TiTaCN (P4/mmm); PBEsol; Debye temperature derived from elastic moduli: 694.5 K
hcp Cd; PBEsol (remark: doubtful: the k-mesh, or the interpolation on it, may be too coarse); Debye temperature derived from elastic moduli: 129.3 K; vs expt.: Debye temperature 209 K (A3)
ordered Ga0.25Al0.75N (P-4m2); PBEsol; Debye temperature derived from elastic moduli: 805.8 K
orthorhombic Ca2Si (Pnma); PBEsol; Debye temperature derived from elastic moduli: 353.1 K
VW2MoC4 (Pmm2); PBEsol; Debye temperature derived from elastic moduli: 684.2 K
In2BP3 (I-4m2); PBEsol; Debye temperature derived from elastic moduli: 361.3 K
ordered Sc0.5In0.5N (P-4m2); LDA; Debye temperature derived from elastic moduli: 399.6 K
Ir2CuAl (P4/mmm); LDA; Debye temperature derived from elastic moduli: 383.3 K
Li4H3I (Pm-3m); PBEsol; Debye temperature derived from elastic moduli: 399.9 K
YScN2 (P3m1); PBEsol; Debye temperature derived from elastic moduli: 457.0 K
ordered Si0.5Ge0.5 (P-6m2), +3.6% (0001) biaxial strain; PBEsol; Debye temperature derived from elastic moduli: 426.7 K
Mg2HgSSe2 (I-4m2); PBEsol; Debye temperature derived from elastic moduli: 204.1 K
K3AgBr4 (Pm-3m); PBEsol; Debye temperature derived from elastic moduli: 167.2 K
Cu2RhAg (P3m1); r2SCAN; Debye temperature derived from elastic moduli: 323.1 K
CsLuS2 (R-3m); PBEsol; Debye temperature derived from elastic moduli: 251.1 K
AlBAs2 (P-4m2); PBEsol; Debye temperature derived from elastic moduli: 475.0 K
ordered Ge0.25Si0.75 (P-4m2), -2.4% (001) biaxial strain; PBEsol; Debye temperature derived from elastic moduli: 507.0 K
hexagonal close-packed Re; PBEsol; Debye temperature derived from elastic moduli: 406.6 K; vs expt.: Debye temperature 430 K (compiled low-temperature limit)
SnSi5 (I-4m2); LDA; Debye temperature derived from elastic moduli: 469.0 K
PbGeSeTe (R3m); PBEsol; Debye temperature derived from elastic moduli: 212.6 K
α-Zr (P63/mmc); PBEsol; Debye temperature derived from elastic moduli: 258.8 K; vs expt.: Debye temperature 290 K (hexagonal)
InGaN2 (R3m); PBEsol; Debye temperature derived from elastic moduli: 457.6 K
YGa2 (P6/mmm); PBEsol; Debye temperature derived from elastic moduli: 371.3 K
NaTiS2 (R-3m); PBEsol; Debye temperature derived from elastic moduli: 461.8 K
wurtzite GaN (P6_3mc), -2% (0001) biaxial strain; PBEsol; Debye temperature derived from elastic moduli: 616.9 K; vs expt.: unstrained GaN (wurtzite, P63mc): Debye temperature 636 K (0 K, from elastic constants, derived from measured elastic constants)
ZnGeN2 (R-3m); PBEsol; Debye temperature derived from elastic moduli: 585.6 K
MoSiC2 (R3m); PBEsol; Debye temperature derived from elastic moduli: 634.9 K
Al3NP2 (Imm2); PET-OMat-S (machine-learned potential); Debye temperature derived from elastic moduli: 605.5 K
MgSc3B8 (P6/mmm); PET-OMAD-S (machine-learned potential); Debye temperature derived from elastic moduli: 1062 K
Mo2RhPt (P4mm); PBEsol; Debye temperature derived from elastic moduli: 372.8 K
PdAgSn2 (P-3m1); r2SCAN; Debye temperature derived from elastic moduli: 193.4 K
MgZn2SeTe2 (I-4m2); PBEsol; Debye temperature derived from elastic moduli: 216.0 K